PdPtNi₂GeSi (space group P4mm), [110] axis strained uniaxially by -0.8% / MACE-MPA-0 (machine-learned potential) / V/N: 13 Å³ per atom
Zr3Cu2AuGa3Sn3 (space group P-1) / DFT (PBEsol) / formation energy from the elements: -0.4 eV atom⁻¹
InO (space group I4/mmm) / r²SCANh / calculated smallest direct gap: 1.643 eV
LaNi₂As₂ (space group I4/mmm) / r2SCAN meta-GGA / lattice constant a: 4.114 Å / lattice parameter c: 10.24 Å / theoretical density: 7.784 g cm⁻³ / average nearest-neighbour interatomic distance: 2.532 Å / minimum first-shell distance around Ni: 2.357 Å / distance from nickel to the furthest atom in its first coordination sphere: 2.357 Å [experimental value: c = 9.93 Å (tetragonal ThCr2Si2-type, diffraction)]